{"compound": "tellurium dioxide (TeO2)", "space_group": "No. 135", "method": "M11", "calculated smallest direct gap [eV]": 10.39, "experimental value": "TeO2 (alpha-TeO2 (paratellurite), P41212): smallest direct gap = 3.79 eV (powder, diffuse reflectance spectroscopy)"}
{"compound": "pyrochlore indium disilicate", "system": "+1.8% [001]/[110] shear strain", "method": "DFT-LDA", "calculated smallest direct gap [eV]": 2.464}
{"compound": "calcium nitride fluoride (Ca2NF)", "space_group": "No. 227", "method": "HSE", "calculated smallest direct gap [eV]": 2.963}
{"compound": "BaTa2S6", "space_group": "C2/m", "system": "+2% biaxial strain in the (100) plane", "method": "HSE", "calculated smallest direct gap [eV]": 2.146, "hole mass (harmonic mean over directions) [m_e]": 0.618, "energy relative to the unstrained cell [meV/atom]": 4.915, "mean in-plane stress, positive in tension [GPa]": 1.477}
{"compound": "AgGaTeS", "space_group": "I212121", "method": "HSE03", "calculated smallest direct gap [eV]": 1.360}
{"compound": "B2AsBi", "space_group": "No. 160", "system": "at the lattice parameters of B2AsSb", "method": "HSE", "calculated smallest direct gap [eV]": 1.061}
{"compound": "orthorhombic calcium zirconate", "method": "HSE", "calculated smallest direct gap [eV]": 5.702}
{"compound": "C9Cl5N", "space_group": "No. 2", "method": "RS-DDH", "remark": "doubtful: the k-mesh, or the interpolation on it, may be too coarse", "calculated smallest direct gap [eV]": 4.639}
{"compound": "ordered SnS1.5Se0.5", "space_group": "No. 12", "method": "HSE06+D3(BJ)", "calculated smallest direct gap [eV]": 1.594}
{"compound": "Cu2PbSnSeTe3", "space_group": "No. 40", "method": "PBEsol0", "calculated smallest direct gap [eV]": 1.829}
{"compound": "In2GaBNP3", "space_group": "P1", "system": "+2% biaxial strain in the (010) plane, other dimensions held", "method": "GW (G0W0 from r2SCAN)", "calculated smallest direct gap [eV]": 0.641}
{"compound": "Ca2GeS4", "space_group": "No. 11", "system": "uniaxial strain ε = -2.4% along [001]", "method": "HSE", "calculated smallest direct gap [eV]": 3.352, "energy relative to the unstrained cell [meV/atom]": 3.166, "uniaxial stress, positive in tension [GPa]": -1.778}
{"compound": "ordered Cs2CuP0.5Sb0.5", "space_group": "No. 38", "method": "GGA-PBEsol", "calculated smallest direct gap [eV]": 1.103}
{"compound": "tungsten thiotetrachloride (WSCl4)", "space_group": "No. 2", "method": "HSE12s", "calculated smallest direct gap [eV]": 2.766, "median energy of the optical transitions [eV]": 6.271}
{"compound": "Y3ScO6", "space_group": "No. 148", "system": "+1.5% (10-10) biaxial strain", "method": "GGA-PBEsol", "calculated smallest direct gap [eV]": 4.401}
{"compound": "C2H6Cl5SeTa", "space_group": "No. 36", "method": "vdW-DF-cx", "calculated smallest direct gap [eV]": 2.272}
{"compound": "Hf2PtS2Se4", "space_group": "No. 8", "method": "OFR2", "calculated smallest direct gap [eV]": 1.060}
{"compound": "trigonal selenium", "method": "rev-vdW-DF2", "remark": "doubtful: it relaxed to a cell whose proportions differ from the given one's by over 8%", "calculated smallest direct gap [eV]": 0.513, "experimental value": "smallest direct gap = 1.95 eV (at an unstated temperature)"}
{"compound": "In2Al5GaTe4S4", "space_group": "Cm", "system": "+3.6% biaxial strain in the (100) plane, other dimensions held", "method": "PBEsol+D3(BJ)", "calculated smallest direct gap [eV]": 0.284}
{"compound": "t-zirconium dioxide", "system": "+1.5% [100]/[001] shear strain", "method": "HSE", "calculated smallest direct gap [eV]": 5.835, "energy relative to the unstrained cell [meV/atom]": 0.231, "shear stress [GPa]": 0.446, "experimental value": "ZrO2 (tetragonal, P42/nmc): smallest direct gap = 5.87 eV (film, nanostructure, 5 nm layers in Al2O3 nanolaminate, Al2O3 absorption subtracted, optical transmission and reflection)"}
{"compound": "Ag4Zn2TiGeTe8", "space_group": "No. 5", "method": "r²SCAN", "calculated smallest direct gap [eV]": 0.803}
{"compound": "TlGaSSe", "space_group": "No. 186", "method": "HSE06+D3", "calculated smallest direct gap [eV]": 0.980}
{"compound": "AgLi2AcBi2", "space_group": "No. 164", "method": "HSE12s", "calculated smallest direct gap [eV]": 0.871}
{"compound": "Ga8TeSe4S3", "space_group": "P3m1", "method": "MS0", "calculated smallest direct gap [eV]": 0.574}
{"compound": "HfTiSi2O8", "space_group": "I-4m2", "system": "on the lattice of HfSnSi2O8", "method": "GGA-PBEsol", "calculated smallest direct gap [eV]": 2.546}
{"compound": "nitrogen (N)", "space_group": "No. 167", "system": "at 0.5 gigapascals", "method": "HSE06+D3", "remark": "doubtful: the pseudopotential, basis or grid may have caused an error", "calculated smallest direct gap [eV]": 9.334, "experimental value": "N2 (Pa-3): optical gap = 8.5 eV (film, 6 K, VUV absorption)"}
{"compound": "C14H16N2S6", "space_group": "No. 2", "system": "at 4 gigapascals", "method": "rVV10", "calculated smallest direct gap [eV]": 1.101}
{"compound": "ordered Sc0.5Ga0.25Al0.25N", "space_group": "No. 82", "system": "uniaxial strain ε = +3% along [110]", "method": "DSH", "calculated smallest direct gap [eV]": 4.863}
{"compound": "NaCl-type cadmium selenide", "method": "HSE", "remark": "doubtful", "calculated smallest direct gap [eV]": 1.807, "experimental value": "CdSe (hexagonal, P63mc): band gap = 1.7 eV"}
{"compound": "Sr2Nb2O7", "space_group": "Cmc21", "system": "-4.5% biaxial strain in the (001) plane, other dimensions held", "method": "HSE", "calculated smallest direct gap [eV]": 4.569, "experimental value": "unstrained Sr2Nb2O7 (layered perovskite, Cmc21): band gap = 4.0 eV"}
{"compound": "C12H28NiP2Se4", "space_group": "No. 14", "method": "r²SCAN", "calculated smallest direct gap [eV]": 1.305}
{"compound": "CdCl3", "space_group": "No. 5", "method": "HSE", "calculated smallest direct gap [eV]": 4.212}